* ZrN (P63/mmc), +1.6% biaxial strain in the (0001) plane: PBEsol out-of-plane strain ε⊥ for the (0001) orientation -0.685 %
* ordered HfGe0.5Si0.5O4 (#119): PBE (remark: doubtful: it includes the strain energy of another functional's geometry) enthalpy of formation -2.9 eV atom⁻¹
* AuO2 (#141): r2SCAN (remark: doubtful: it includes the strain energy of another functional's geometry) enthalpy of formation 0.2 eV atom⁻¹
* NbWS4, free-standing 2D crystal, +2% uniaxial strain in its plane, at right angles to a shortest lattice vector: PBE electron work function 5.9 eV
* Pb2ScTaO6 (P4/mmm), at 8 GPa: PBE mean atomic volume 13 Å^3/atom
* SrPbPI (Pmm2), on the lattice of BaPbPI: PBE0 computed lowest direct band-gap energy E_dir 2.294 eV
* H3AlSe3 (#19): PBE mean atomic volume 17 Å^3/atom
* Se (#152), -0.8% biaxial strain in the (0001) plane: r2SCAN+D3(BJ) (remark: doubtful: it relaxed to a cell whose proportions differ from the given one's by over 8%) mean atomic volume 27 Å^3/atom; vs observed: unstrained Se (P3221): volume 27.10 Å³/atom (diffraction)
* CsCl-type TiFe: PBEsol density of states within about 0.2 eV of the Fermi energy 0.289 states/eV per atom, mean Fermi speed 4.627 10⁵ m/s
* ZrRh (Pm-3m): r2SCAN mean atomic volume 18 Å^3/atom; vs observed: volume 17.89 Å³/atom (diffraction)
* MnB2 (P6/mmm), at 15 GPa: LDA density of states within about 0.4 eV of the Fermi energy 0.331 states/eV per atom, largest on-site spin moment 1.809 μ_B; vs observed: MnB2 (P6/mmm) at ambient pressure: ordered moment 2.6 μB (for Mn, 77 K)
* Sn2MgO3 (#129), -1.5% biaxial strain in the (001) plane: rev-vdW-DF2 computed electronic band gap 1.1 eV